{"compound": "orthorhombic HfSiO4", "space_group": "Imm2", "system": "fixed GeSiO4 cell", "method": "TPSS", "remark": "doubtful", "direction-averaged hole mass mh (harmonic mean) [m_e]": 1.817}
{"compound": "rhombohedral ordered Sn0.5Ge2.5N4", "space_group": "R-3m", "system": "-1.6% isotropic strain within the (11-20) plane", "method": "PBE+D3(BJ)", "remark": "doubtful", "direction-averaged hole mass mh (harmonic mean) [m_e]": 1.000}
{"compound": "orthorhombic AgCuHgI4", "space_group": "P222", "system": "+2.4% (100) biaxial strain, out-of-plane dimension fixed", "method": "GGA-PBE", "strain energy Es [meV atom⁻¹]": 3.655, "mean in-plane stress σ∥ (positive = tensile) [GPa]": 0.662}
{"compound": "Sr2HfTiO6", "space_group": "P4/mmm", "system": "-2.4% biaxial strain in the (001) plane, other dimensions held", "method": "GGA-PBEsol", "remark": "doubtful", "strain energy Es [meV atom⁻¹]": 23.32}
{"compound": "orthorhombic CaPbTi2O6", "space_group": "Pmm2", "system": "under uniaxial strain of -1.5% in the [010] direction", "method": "GGA-PBEsol", "strain energy Es [meV atom⁻¹]": 1.155, "stress along the uniaxial loading direction (positive for tension) [GPa]": -1.967}
{"compound": "monoclinic Y2ScInN4", "space_group": "P2/m", "system": "-2.4% (001) biaxial strain, out-of-plane dimension fixed", "method": "r²SCAN", "conduction-band effective mass [m_e]": 0.30}
{"compound": "zinc-blende AlP", "space_group": "F-43m", "experimental value": "zone-centre TO phonon 439.4 cm⁻¹ (zincblende, single crystal)", "method": "GGA-PBE", "remark": "without LO-TO splitting", "highest-frequency Γ mode without LO–TO splitting [cm-1]": 426}
{"compound": "LaLuAl2O6", "space_group": "Pmma", "method": "SevenNet-0 (machine-learned potential)", "E_f [eV per atom]": -3.3}
{"compound": "WC-type MoN", "experimental value": "MoN (P63mc): volume 10.01 Å³/atom (diffraction)", "method": "GGA-PBEsol", "average volume per atom [Å^3/atom]": 10}
{"compound": "hexagonal Pt2Si", "space_group": "P63/mmc", "system": "at p = 3 GPa", "method": "GGA-PBEsol", "DOS within ~0.2 eV of EF [states/eV per atom]": 0.414}
{"compound": "orthorhombic ordered Ge0.3Si0.7", "space_group": "Imm2", "system": "+3% isotropic strain within the (001) plane", "method": "GFN1-xTB (tight binding)", "remark": "doubtful: the gap is so narrow that the bands may be inverted", "direction-averaged hole mass mh (harmonic mean) [m_e]": 0.240}
{"compound": "SnTe2", "space_group": "P63mc", "method": "LDA", "remark": "doubtful", "DOS within ~0.2 eV of EF [states/eV per atom]": 0.501}
{"compound": "hexagonal close-packed Cd", "method": "GGA-PBE", "lowest Γ-point phonon frequency excluding acoustic modes (imaginary reported as negative) [cm-1]": 26.48}
{"compound": "tetragonal Fe13Mn3", "space_group": "P4/mmm", "system": "-0.75% isotropic strain within the (001) plane", "method": "MACE-MPA-0 (machine-learned potential)", "average volume per atom [Å^3/atom]": 11}
{"compound": "cubic MgZnAl4O8", "space_group": "F-43m", "method": "GGA-PBE", "computed VBM–CBM gap [eV]": 4.3}
{"compound": "tetragonal AgCuSc2S4", "space_group": "I-4", "method": "GGA-PBEsol", "average volume per atom [Å^3/atom]": 22}
{"compound": "tetragonal B2TaNbO8", "space_group": "I-4m2", "method": "MACE-MPA-0 (machine-learned potential)", "lowest Γ-point phonon frequency excluding acoustic modes (imaginary reported as negative) [cm-1]": 171.4}
{"compound": "orthorhombic Ta2O5", "space_group": "Pmm2", "experimental value": "Ta2O5 (Pmmm): volume 12.73 Å³/atom (diffraction)", "method": "r²SCAN", "average volume per atom [Å^3/atom]": 12}
{"compound": "Ge4Se3Te", "space_group": "Pm", "system": "-1.2% biaxial strain in the (001) plane", "method": "rev-vdW-DF2", "remark": "doubtful: the gap is so narrow that the bands may be inverted", "direction-averaged hole mass mh (harmonic mean) [m_e]": 0.258}
{"compound": "monoclinic Ta3WC2N2", "space_group": "Cm", "system": "+2.4% (100) biaxial strain, out-of-plane dimension fixed", "method": "GGA-PBE", "computed VBM–CBM gap [eV]": 0.0}
{"compound": "CoFe", "space_group": "Cmmm", "system": "+2.25% uniaxial strain along [001]", "experimental value": "unstrained CoFe (Pm-3m): saturation moment per atom 2.42 μB (ordered alloy)", "method": "GGA-PBEsol", "magnetic moment per atom [μ_B/atom]": 2.2}
{"compound": "rhombohedral Zn2InGa3O8", "space_group": "R-3m", "system": "fixed Zn2InAl3O8 cell", "method": "GGA-PBEsol", "conduction-band effective mass [m_e]": 0.25}
{"compound": "rhombohedral Li2TaNbO6", "space_group": "R-3", "method": "LDA", "computed direct band gap [eV]": 2.870}
{"compound": "rock-salt CsF", "space_group": "Fm-3m", "system": "at p = 4 GPa", "method": "GGA-PBEsol", "conduction-band effective mass [m_e]": 0.55}
{"compound": "NaLiTa2O4", "space_group": "P-3m1", "method": "GW (G0W0@PBE)", "computed VBM–CBM gap [eV]": 2.4}
{"compound": "V4AlS8", "space_group": "F-43m", "method": "GGA-PBE", "DOS within ~0.4 eV of EF [states/eV per atom]": 0.406, "highest spin moment of any atom [Bohr magnetons]": 1.207}
{"compound": "monoclinic Na2MoO3", "space_group": "C2/m", "method": "rSCAN", "DOS within ~0.4 eV of EF [states/eV per atom]": 0.304}
{"compound": "β-Ag2Te", "space_group": "P21/c", "experimental value": "Debye temperature 150 K (α, monoclinic, 80 K)", "method": "PET-OMAD-S (machine-learned potential)", "arithmetic mean of the Voigt and Reuss shear moduli [GPa]": 16.14, "modulus of elasticity (Hill average) [GPa]": 44.79, "ν_VRH": 0.387, "aggregate compressional wave velocity VP [km/s]": 3.179, "transverse elastic wave velocity in the polycrystal [km/s]": 1.364, "ΘD (elastic) [K]": 164.0}
{"compound": "trigonal K2NaCl3", "space_group": "P-3m1", "system": "-1.2% isotropic strain within the (0001) plane", "method": "HSE06@PBE", "computed VBM–CBM gap [eV]": 6.3}
{"compound": "ZrRuN2", "space_group": "P-3m1", "method": "GGA-PBE", "ρ [g/cm³]": 8.239, "average nearest-neighbor distance [angstrom]": 2.211, "length of lattice vector a [angstrom]": 3.051, "lattice constant c [angstrom]": 5.506, "mean distance between the ruthenium site and the 6 closest atoms [angstrom]": 2.186}
{"compound": "MnNiB2P2", "space_group": "P1", "system": "on the lattice of MnIrB2P2", "method": "GGA-PBEsol", "average nearest-neighbor distance [angstrom]": 2.043, "mean distance between the nickel site and the 3 closest atoms [angstrom]": 2.143}
{"compound": "trigonal Cd4Hg2S5Te", "space_group": "P3m1", "method": "PET-MAD-S 1.6+D3(BJ) (machine-learned potential)", "lowest Γ-point phonon frequency excluding acoustic modes (imaginary reported as negative) [cm-1]": 15.23}